PET-OMat-S (machine-learned potential) gives CdHgZnSe3 [Pmm2] a shear modulus (Hill average) of 18.19 GPa, a Young's modulus (Hill average) of 48.23 GPa, a Poisson's ratio (Hill average) of 0.326, a longitudinal speed of sound in a polycrystal of 3.401 km/s, a transverse speed of sound in a polycrystal of 1.727 km/s and an elastic Debye temperature of 189.9 K.
r2SCAN gives hexagonal Gd2O3 (-1.2% (10-10) biaxial strain) a largest spin moment on one atom of 6.906 μB, an energy relative to the unstrained cell of 1.796 meV/atom and a mean in-plane stress, positive in tension of -1.697 GPa.
BEEF-vdW gives Sc3Ir3Rh3AlGa2 [Imm2] a density of states within about 0.4 eV of the Fermi level of 0.279 states/eV per atom and an energy of mixing from ScIrRhGa and ScIrRhAl in the F-43m structure of -1.127 meV/atom.
PBEsol gives In2GaAlSb2AsP [Cm] a volume of 27.6 Å³/atom.
MACE-MPA-0 (machine-learned potential) gives BaCaCu4Si4 [Cmmm] (using the BaCaAu4Si4 cell parameters) a lowest optical phonon at the zone centre (negative if imaginary) of 29.85 cm⁻¹.
Experimentally, InN (P63mc) has a volume of 15.39 Å³/atom (diffraction). SevenNet-l3i5 (machine-learned potential) gives rock-salt InN [Fm-3m] a volume of 13.1 Å³/atom.
PET-MAD-S 1.6 (machine-learned potential) gives Cd2PbSSeTe [I4mm] a formation energy of -0.58 eV/atom.
MS2 gives WRu2Co [P4/mmm] a volume of 12.9 Å³/atom.
r2SCAN gives Cu2HgSnTe4 [I-42m] an elastic constant C44 of 27.73 GPa, a Poisson's ratio (Hill average) of 0.323, a longitudinal speed of sound in a polycrystal of 3.426 km/s, a transverse speed of sound in a polycrystal of 1.750 km/s and an elastic Debye temperature of 187.3 K.
optPBE-vdW predicts that Sc2GaP [Cmcm] has a density of states within about 0.2 eV of the Fermi level of 0.568 states/eV per atom.
HSE06 gives Rb2CrF5 [P4/mmm] (+1.5% (001) biaxial strain) a net magnetic moment of 0.00 μB/atom.
PBEsol predicts that Sn2GeSi5 [R3m] has a bulk modulus of 71 GPa.
mBEEF gives CsLiH2 [R3m] (remark: doubtful) a hole mass (harmonic mean over directions) of 1.260 m_e.
PBEsol predicts that Ge5Si2C [P3m1] has a volume of 19.2 Å³/atom.
PBEsol predicts that Zn2ZrN2 [P-3m1] (using the Mg2ZrN2 cell parameters) (remark: without LO-TO splitting) has a highest zone-center phonon frequency of 485 cm-1.
In the lab, ZnAl2O4 (Fd-3m) shows a volume of 9.44 Å³/atom (diffraction). r2SCAN gives ZnAl2O4 spinel [Fd-3m] a volume of 9.4 Å³/atom.